Calculated properties

Within DFT-PBEsol, HfTi3O8 (space group P-42m, No. 111) (on the lattice of HfZr3O8) is found to have a lowest optical phonon at the zone centre (negative if imaginary) of -178.4 cm⁻¹, a mean electronic relative permittivity of 7.476 and a long-wavelength refractive index (mean over directions) of 2.734.

PbGeC2 (space group P-4m2, No. 115) (+2% uniaxial strain along [110], other dimensions held) was studied in DFT-PBEsol, where its lowest optical phonon at the zone centre (negative if imaginary) equals 133.6 cm⁻¹.

Within MACE-MPA-0 (machine-learned potential), Co3PdGeSi3 (space group R3, No. 146) is found to have a lowest optical phonon at the zone centre (negative if imaginary) of 111.9 cm⁻¹.

Within PW91, SnSi3C2Ge2 (space group P3m1, No. 156) (remark: doubtful: it includes the strain energy of another functional's geometry) is found to have a formation energy of 0.15 eV per atom.

YTi3N4 (space group Pm-3m, No. 221) was studied in DFT-PBE, where its density equals 5.493 g/cm³, its mean distance to the nearest neighbour equals 2.217 Å, its lattice constant a equals 4.435 Å and its mean distance from the Y site to its 6 nearest neighbours equals 2.217 Å.

Within CHGNet 0.3.0+D3(BJ) (machine-learned potential), Cd2SeS (space group P-4m2) is found to have a volume of 26.9 Å³ per atom.

Within SevenNet-0 (machine-learned potential), InAlS3 (space group P6_3/mmc, No. 194) (remark: without LO-TO splitting) is found to have a highest zone-center phonon of 388 cm⁻¹.

Within DFT-PBEsol, a sheet of Bi2In2SeTe5 is found to have a hole mass (harmonic mean over directions) of 0.239 m_e.

Within SevenNet-l3i5 (machine-learned potential), SiCO4 (space group P4/nbm) is found to have a formation energy of -0.85 eV per atom.

Within DFT-PBE, TaO2F (space group P42/mmc) (at 4.5 GPa) is found to have a lattice constant a of 3.943 Å, a lattice constant c of 7.717 Å, a density of 6.419 g/cm³ and a mean distance to the nearest neighbour of 1.950 Å.

Within r²SCAN+rVV10, Ti3Ta3Ru4Cu2 (space group P-3m1, No. 164) (+2.4% biaxial strain in the (0001) plane, other dimensions held) is found to have a calculated band gap of 0.00 eV.

Experimentally, Na3ScF6 (P21/c) has a volume of 13.20 Å³/atom (diffraction). Na3ScF6 (space group P21/c) was studied in DFT-PBEsol, where its volume equals 13.1 Å³ per atom.

KSn2 (space group Fd-3m, No. 227) (on the lattice of KBi2) was studied in DFT (r2SCAN), where its mean distance to the nearest neighbour equals 3.568 Å and its mean distance from the Sn site to its 6 nearest neighbours equals 3.374 Å.

Within revTPSS, HfMoTi2O8 (space group Pmmm, No. 47) is found to have a largest spin moment on one atom of 1.600 μB.

Within r²SCAN+D3(BJ), In6Ga2Te3Se5 (space group Pm) is found to have an electron effective mass of 0.12 electron masses.

Y2SeTe2 (space group P-6m2, No. 187) was studied in DFT-PBE, where its mean electronic relative permittivity equals 7.460 and its long-wavelength refractive index (mean over directions) equals 2.731.

In experiments on unstrained RbCl (rocksalt, Fm-3m), the band gap is 8.2 eV (80 K, direct, Γ15(3/2)-Γ1 interband threshold, optical absorption). Within HSE06@PBE, RbCl (rubidium chloride) (space group Fm-3m, No. 225) (on the lattice of KCl) is found to have a calculated band gap of 6.82 eV.

In the lab, unstrained SiBr4 (P21/c) shows a volume of 33.91 Å³/atom (147 K, diffraction). β-tetrabromosilane (+0.75% uniaxial strain along [001]) was studied in rev-vdW-DF2, where its volume equals 32.8 Å³ per atom.

Experiment gives SnO2 (rutile, P42/mnm) a band gap of 3.8 eV (powder, UV-vis-NIR diffuse reflectance). SnO2 (stannic oxide) (space group I4/mmm, No. 139) was studied in DFT-PBE, where its calculated band gap equals 1.60 eV.

Within PBE0@PBE, a sheet of BiSb3Se6 is found to have a calculated smallest direct gap of 1.940 eV.

Within PBEsol+D3, Cd5S2Se2Te (space group I-4m2, No. 119) is found to have a calculated smallest direct gap of 0.369 eV.

When LaCrGe3 (P63/mmc) is measured, the ordered moment is 1.22 μB (for Cr, by neutron diffraction). LaCrGe3 (space group P63/mmc) was studied in SCAN, where its density of states within about 0.2 eV of the Fermi level equals 0.403 states/eV per atom, its spin polarisation near the Fermi level equals 19.70 % and its largest spin moment on one atom equals 2.236 μB.

A sheet of VSe2 (vanadium(IV) selenide) was studied in DFT-PBE (remark: doubtful), where its density of states within about 0.2 eV of the Fermi level equals 0.517 states/eV per atom, its spin polarisation near the Fermi level equals -11.72 % and its largest spin moment on one atom equals 0.614 μB.

Within DFT-PBEsol, LiSbO2 (space group C2/c, No. 15) is found to have a hole mass (harmonic mean over directions) of 0.937 m_e.